Simulation summary

[SCAN] Hf4CN3 (C2/m), C2/m order with 42% unlike pairs (remark: doubtful: it includes the strain energy of another functional's geometry): energy relative to the C2/m order with 46% unlike pairs = 6.786 meV/atom
[HSE03] rhombohedral LaOF (R-3m, No. 166), same cell size and shape as YOF: calculated band gap = 5.7 eV
[HSE06@PBE] GaAlSb2 (R3m): calculated smallest direct gap = 0.621 eV
[PBEsol] tetragonal Sb2POBr (P4/nmm, No. 129): density = 5.661 g/cm³, mean distance to the nearest neighbour = 2.567 Å, lattice constant a = 3.895 Å, lattice constant c = 14.33 Å, mean distance from the Br site to its 9 nearest neighbours = 3.241 Å
[MEAM (force field)] MnCo (P4/mmm), -3% biaxial strain in the (110) plane: energy relative to the unstrained cell = 13.42 meV/atom, mean in-plane stress, positive in tension = -6.584 GPa
[PBE0] orthorhombic MoCrO6 (Amm2, No. 38): calculated band gap = 3.4 eV
[WC] h-MgO (P63/mmc), +2.25% uniaxial strain along [0001]: calculated band gap = 3.1 eV; vs lab value: unstrained MgO (NaCl type, Fm-3m): band gap 8.0 eV
[r2SCAN] tetragonal ordered Si0.5Ge0.5 (I-4m2, No. 119): bulk modulus = 86 GPa
[WC] L10 MnGa: net moment = 1.2 μB/atom
[r2SCAN] trigonal Al2BN3 (P3m1, No. 156), at 6 gigapascals: hole mass (harmonic mean over directions) = 0.824 m_e
[LDA] Pt2Mo-type VNi2 (Immm, No. 71), under uniaxial strain of -1% in the [100] direction: calculated band gap = 0.0 eV
[PBE] Pb2HfTiO6 (Amm2): density = 8.791 g/cm³, mean distance to the nearest neighbour = 2.033 Å, lattice constant a = 8.006 Å, lattice constant b = 5.811 Å
[PBEsol] RuAl (P213): volume = 14 Å³/atom; vs lab value: RuAl (Pm-3m): volume 13.39 Å³/atom (diffraction)
[PET-OMat-S (machine-learned potential)] monoclinic ordered NbAs0.375P0.625 (Cm, No. 8): volume = 17 Å³/atom
[PBEsol] hexagonal LiO (P63/mmc): mean electron mass = 0.90 m_e
[PBEsol] orthorhombic SnHgSeTe (Pmm2, No. 25), under uniaxial strain of -3% in the [001] direction: volume = 27 Å³/atom
[LDA] monoclinic Ta3VO10 (Pm, No. 6): lattice constant a = 6.585 Å, lattice constant b = 3.743 Å, lattice constant c = 7.561 Å, density = 6.906 g/cm³, mean distance to the nearest neighbour = 1.867 Å, β of the conventional cell = 103.4 °
[MACE-MPA-0 (machine-learned potential)] tetragonal Ba3ZrHf2O9 (P4/mmm, No. 123): shear modulus (Hill average) = 92.84 GPa, Young's modulus (Hill average) = 232.4 GPa, elastic constant C11 = 296.4 GPa, elastic constant C12 = 86.29 GPa, elastic constant C13 = 85.83 GPa, elastic constant C33 = 295.9 GPa
[LDA] CdI2-type RhTe2: density of states within about 0.2 eV of the Fermi level = 0.522 states/eV per atom, mean Fermi velocity = 6.618 10⁵ m/s
[PBEsol] monoclinic Ag3AuCu2Sn2 (Pm, No. 6), (010) biaxial strain, ε = -1.5% (remark: doubtful): energy relative to the unstrained cell = 2.257 meV/atom
[PBE] TaTi3Si4 (Pmmm), +3% uniaxial strain along [100]: density of states within about 0.2 eV of the Fermi level = 0.607 states/eV per atom
[PBE] TaNb3C4 (P-6m2): lattice constant a = 3.703 Å, lattice constant c = 8.870 Å, density = 8.003 g/cm³, mean distance to the nearest neighbour = 2.138 Å
[PBEsol] InH2F (P4/mmm): energy of formation = -0.6 eV/atom
[vdW-DF-cx] tetragonal HfVO4 (P-4m2, No. 115): largest spin moment on one atom = 1.018 μB
[PBEsol] cubic CsPbBr3 (Pm-3m), +3% shear strain between [110] and [001] (remark: without LO-TO splitting): top optical phonon = 95 cm-1
[PBEsol] GeSiO4 (Cm), -2% biaxial strain in the (100) plane (remark: doubtful): hole mass (harmonic mean over directions) = 4.195 m_e
[PBE] monoclinic ordered Hf0.5Zr0.5O2 (P21/m, No. 11): shortest distance from Hf to its first shell of neighbours = 2.077 Å, longest distance from Hf to its first shell of neighbours = 2.082 Å
[PET-OMat-S (machine-learned potential)] monoclinic YScIn2N4 (C2, No. 5): volume = 13 Å³/atom
[r2SCAN+rVV10] monoclinic Sb2O5 (P21/c, No. 14), at 10 gigapascals: volume = 11 Å³/atom; vs lab value: Sb2O5 (C2/c) at ambient pressure: volume 11.37 Å³/atom (diffraction)
[PBEsol] Ta2WMo2 (Fmmm), -1.6% uniaxial strain along [001]: longest distance from Mo to its first shell of neighbours = 3.197 Å, mean transverse strain = 0.559 %
[PBE+D3(BJ)] orthorhombic ordered W0.25Mo0.75S2 (Imm2, No. 44), (010) biaxial strain, ε = +0.5% (remark: doubtful): mean electron mass = 0.60 m_e
[PBE+D3(BJ)] monoclinic Re2WTiTe8 (Pm, No. 6): volume = 24 Å³/atom